First-principles data

| formula | space group | method | lattice parameter a [angstrom] | lattice constant c [angstrom] | lab value |
|---|---|---|---|---|---|
| Pd₅SnSi | #123 | r2SCAN | 3.973 | 6.938 | a = 3.95, c = 6.959 Å (cell quoted from ICSD entry 649621) |
| Au₉Ag₂Sn | #123 | r2SCAN | 4.152 | 12.51 | - |